Simulation summary

Crystal & Symmetry & System & Functional & Remark & top zone-centre optical mode [1/cm] & experimental value \\
\hline
AlW$_{3}$ & P4/mmm, tetragonal & - & PBEsol & without LO-TO splitting & 345 & - \\
ordered Cd$_{0.5}$Hg$_{0.5}$S$_{0.5}$Te$_{0.5}$ & Cm, monoclinic & under +1.2% shear between [010] and [001] & PET-OMAD-S (machine-learned potential) & without LO-TO splitting & 273 & - \\
KInO$_{2}$ & P6$_{3}$/mmc, hexagonal & under biaxial strain of -1% in the (11$\bar{2}$0) plane & N12 & without LO-TO splitting & 509 & - \\
GaAl$_{2}$P$_{3}$ & I$\bar{4}$m2, tetragonal & under biaxial strain of -1% in the (001) plane & PBEsol & without LO-TO splitting & 456 & - \\
NbPt$_{2}$ & Immm, orthorhombic & under +4.5% shear between [100] and [001] & BEEF-vdW & without LO-TO splitting & 188 & - \\
BiSbSeTe$_{2}$ & P2/m, monoclinic & - & rVV10 & without LO-TO splitting & 157 & - \\
ZnO & P3m1 & -2.4% biaxial strain in the (0001) plane & PET-OMat-S (machine-learned potential) & without LO-TO splitting & 542 & unstrained ZnO (P63mc): highest zone-centre phonon 551.7 cm⁻¹ (single crystal, 10 K, inelastic neutron scattering) \\
Ti$_{2}$CoPb & F$\bar{4}$3m, cubic & - & SevenNet-0 (machine-learned potential) & without LO-TO splitting & 194 & - \\